Simulation summary

| compound | space group | system | functional | remark | calculated band gap [eV] | measured |
|---|---|---|---|---|---|---|
| TlAgKCsCl6 | P4/nmm, tetragonal | - | LDA | - | 0.00 | - |
| FeSrCO2 | P4/mmm, tetragonal | +1.5% strain along the [001] axis, no transverse cell relaxation | r2SCAN+rVV10 | - | 0.00 | - |
| cubic SnSrO3 | Pm-3m, cubic | +2% strain along the [111] axis, no transverse cell relaxation | GW (G0W0@PBE) | - | 1.98 | unstrained SnSrO3 (Pnma): band gap 3.93 eV |
| ordered Ga0.5In0.5As | P3m1, trigonal | lattice fixed to that of GaInP2 | PBE0 | - | 1.80 | unstrained Ga0.5In0.5As (alloy, F-43m): band gap 0.81 eV |
| demicheleite-(I) (BiSI) | Pnma, orthorhombic | - | r2SCAN+D3(BJ) | - | 2.13 | band gap 1.5 eV (powder, room-temperature diffuse reflectance) |
| ordered HfSn0.5Si0.25Ge0.25O4 | P-4m2, tetragonal | - | HSE06@PBE | - | 5.00 | - |
| ordered In0.5Ga0.5Se | P-3m1, trigonal | - | PBE+D3(BJ) | - | 0.40 | - |
| scheelite-type SrMoO4 | I41/a | - | HSE06@PBE | - | 5.52 | - |
| Zn2Sn3O5 | R-3m, rhombohedral | - | PBE | - | 0.00 | - |
| wurtzite BeO | P63mc | +3.6% biaxial strain in the (0001) plane | GW (G0W0@PBE) | - | 9.35 | unstrained BeO (wurtzite, P63mc): band gap 10.59 eV |
| Mn3CrNaO8 | P-1, triclinic | - | r2SCAN | - | 0.65 | - |
| V2RuBiO6 | R3, rhombohedral | - | PBEsol | not the ground state | 0.00 | - |